Computed values

rMS-RPBEl predicts that CsAgHgSe2 (I-4m2) has a volume of 31 A^3/atom.

N12 predicts that AlSrSi (P4/nmm) has a volume of 22 A^3/atom.

HSE06 predicts that Cr6N (P-31m) has a volume of 10 A^3/atom.

MACE-MPA-0 (machine-learned potential) predicts that Cd2GeO4 (cadmium orthogermanate) (I-42m) has a volume of 17 A^3/atom. Measurements on Cd2GeO4 (Pnma) find a volume of 13.54 Å³/atom (diffraction).

HSE06 predicts that Sr2TlKBr6 (R3) has a volume of 40 A^3/atom.

PBEsol predicts that MgSn2Pb2Te5 (R3m) has a volume of 31 A^3/atom.

r2SCAN predicts that YZnNiGe2 (F222) has a volume of 17 A^3/atom.

BLYP+SOC gives AgIrHfSc (F-43m) a volume of 19 A^3/atom.

rev-vdW-DF2 predicts that K2SiAs2 (Ibam) has a volume of 30 A^3/atom.

PET-OMat-S (machine-learned potential) gives ordered Cs0.5K0.5ZnP (P-3m1) a volume of 27 A^3/atom.

LDA gives BiAgLi2Br6 (R3) (+3% biaxial strain parallel to (0001)) a volume of 26 A^3/atom.

PET-OMat-S (machine-learned potential) gives InCu4Gd (F-43m) a volume of 16 A^3/atom.

HSE06 gives YScGa2 (Amm2) a volume of 22 A^3/atom.

PET-OMAD-S (machine-learned potential) gives HfZr4Cu (P4/mmm) a volume of 20 A^3/atom.

HSE12s predicts that ordered YHf0.5Zr0.5Sb (Immm) has a volume of 25 A^3/atom.

HISS gives GeS2 (P3121) (+0.75% biaxial strain in the (0001) plane) a volume of 23 A^3/atom. As measured, unstrained GeS2 (I-42d) has a volume of 22.88 Å³/atom (diffraction).

PET-OMAD-S (machine-learned potential) predicts that ordered InGa2As0.5P1.5Bi (C2) has a volume of 26 A^3/atom.

PBEsol+D3 predicts that BaSnF6 (barium hexafluorostannate) (Fm-3m) has a volume of 24 A^3/atom.

LDA predicts that ordered CdGeP0.5Sb0.5As (C2) has a volume of 25 A^3/atom.

PBEsol predicts that Cu2InYO4 (P-3m1) (1/1 SL) has a volume of 14 A^3/atom.

vdW-DF3-opt2 predicts that Ba2AlTaO6 (barium aluminum tantalate) (Fm-3m) has a volume of 13 A^3/atom.

r²SCAN-L predicts that zinc-blende cadmium sulfide (F-43m) (+1% biaxial strain parallel to (110)) has a volume of 26 A^3/atom. When unstrained CdS (F-43m) is measured, the volume is 24.81 Å³/atom (diffraction).

optPBE-vdW gives Ta2NbWRu2 (Cmmm) a volume of 16 A^3/atom.

MACE-MPA-0 (machine-learned potential) predicts that NaCd2InBr6 (R3) has a volume of 32 A^3/atom.